- RbCrCl3 [No. 140]: r2SCAN+U+rVV10 maximum atomic magnetic moment μ_max 3.47 μ_B, magnetisation μ0M 0.38 T, absolute DOS spin polarization at EF 100 %, magnetic energy difference ΔE = E_other − EFM (lowest-energy other order) 9.7 meV per magnetic atom
- La2Ti2Ge2O11 [No. 8]: r2SCAN mean atomic volume 12 Å^3/atom
- LiLuTe2 [P-3m1]: HSE06 mean atomic volume 28 Å^3/atom
- CsY2CuTe4 [No. 63]: HSE06 calculated minimum direct energy gap 1.53 eV
- ScCu4Au [No. 216]: r2SCAN formation enthalpy -0.3 eV per atom
- LiDyS2 [No. 166]: PBEsol mean atomic volume 20 Å^3/atom
- NaBeSb [No. 187]: HSEsol mean atomic volume 23 Å^3/atom [measured: NaBeSb (P63/mmc): volume 23.10 Å³/atom (diffraction)]
- CuCr2O7 (cupric dichromate) [No. 1]: r2SCAN+U maximum atomic magnetic moment μ_max 0.65 μ_B, magnetisation μ0M 0.00 T, magnetic energy difference ΔE = E_other − EFM (lowest-energy other order) -2 meV per magnetic atom
- LiSc2Mg2Ti2C [No. 166]: r2SCAN mean atomic volume 19 Å^3/atom
- Li4CuFe3O8 [No. 166]: r2SCAN+U magnetic moment 0.0 μ_B/atom
- Ti8FeRh3 [P4/mmm]: r2SCAN density 6.91 g/cm^3, decomposition energy (negative if stable) 21 meV per atom, cohesive energy 5.39 eV per atom, density of states at the Fermi level 0.55 per eV per atom
- Sc6RuOsAl [No. 71]: r2SCAN mean atomic volume 21 Å^3/atom